Computed values

## LaZr₇Si₈ [Cm]
r2SCAN meta-GGA results
energy of formation: -0.87 eV per atom

## In₃Al₃As₄Sb₂ [Cm]
DFT (PBEsol) results
energy of formation: -0.20 eV per atom

## CrMoFe₂As₄ [Pm]
PET-OMat-S (machine-learned potential) results
energy of formation: -0.16 eV per atom

## C₄H₁₀N₂O₄ [P2₁/c]
rVV10 results
energy of formation: -0.66 eV per atom
observed: formation enthalpy -528.4 kJ/mol for C2H5NO2 (298.15 K, Active Thermochemical Tables evaluation)

## MnWP₂ [P6₃/mmc]
AM05 results
energy of formation: -0.57 eV per atom

## PdWS₂Se₂ [C2/m]
HSE06 hybrid DFT results
remark: doubtful: it includes the strain energy of another functional's geometry
energy of formation: -0.26 eV per atom

## Ba₂CuBr₆ [I4/mmm]
DFT (PBEsol) results
energy of formation: -1.69 eV per atom

## HfSb [P4/nmm]
BEEF-vdW results
remark: doubtful: it includes the strain energy of another functional's geometry
energy of formation: -0.40 eV per atom